DFT results

| formula | space group | case | method | calculated direct gap Eg,dir [eV] | experimental value |
|---|---|---|---|---|---|
| In₅N₆Sc | No. 8 | - | HSE06 hybrid DFT | 1.297 | - |
| CuAu-ordered GaAlN2 | P-4m2 | -1% uniaxial strain along [001] | DFT (PBEsol) | 2.837 | - |
| orthorhombic BaI2 | Pnma | - | PBE0@PBE | 5.210 | - |
| C3Si | P3m1 | +1.2% shear strain between [0001] and [1-100] | GFN1-xTB (tight binding) | 3.064 | - |
| Ba₃HfO₉Ti₂ | No. 25 | biaxially strained by +0.8% in the (001) plane | LAK | 3.038 | - |
| WMoO4 | Cm | - | GW (G0W0@PBE) | 2.195 | - |
| alpha-CsPbI3 | Pm-3m | at 2 GPa | DFT-LDA | 0.853 | - |
| Bi₂O₈SiW | No. 6 | - | rev-vdW-DF2 | 1.897 | - |
| 1T-HfS₂ | - | biaxially strained by +0.8% in the (0001) plane | PW91 | 1.777 | - |
| cubic KO₃Ta | - | - | HSE06@PBE | 4.535 | smallest direct gap = 4.15 eV (295 K, spectroscopic ellipsometry) |
| InGa7Se4S4 | Cm | +2% uniaxial strain along [010], other dimensions held | HSE06@PBE | 1.618 | - |
| AlGaSe₃ | No. 12 | - | HSE06@PBE | 0.856 | - |
| B2 IK | - | biaxially strained by +0.8% in the (110) plane | GW (G0W0@LDA) | 5.588 | unstrained IK (rocksalt, Fm-3m): band gap = 6.0 eV |
| CdSSeZn | No. 156 | +2% (0001) biaxial strain, out-of-plane dimension fixed | DFT (PBE) | 0.586 | Cd0.5Zn0.5S0.5Se0.5 (wurtzite, P63mc): band gap = 2.45 eV (film, 300 K, optical transmission) |
| MoS₈W₃ | No. 187 | - | DFT (PBE) | 1.503 | Mo0.25W0.75S2 (alloy, P63/mmc): band gap = 2.27 eV (1 layer, 300 K, scanning tunnelling spectroscopy) |
| CdS₃Zn₂ | No. 156 | -1.2% [1-100] uniaxial strain | HSE06@PBE | 2.407 | - |
| AlInSb₂ | No. 31 | biaxially strained by -1.5% in the (100) plane | DFT (PBEsol) | 0.452 | - |
| O₆Sr₂TiZr | No. 123 | under 6 GPa | PBE0 | 4.793 | - |
| α-B | R-3m | - | DFT-LDA | 1.905 | B (amorphous): smallest direct gap = 1.38 eV (film, from spectral dependence of imaginary permittivity, optical constants) |
| O₆PbSrTi₂ | No. 99 | - | GW (G0W0@PBE) | 3.944 | - |
| BaF₂HfO₂ | No. 160 | - | HSE06@PBE | 6.373 | - |
| MoO₉Te₂ | No. 164 | - | DFT (PBE) | 0.675 | - |
| GeSi | No. 44 | - | B3PW91 | 1.187 | - |
| Al₄S₃Se₃ | No. 10 | +0.75% [100] uniaxial strain | DFT-LDA | 0.532 | - |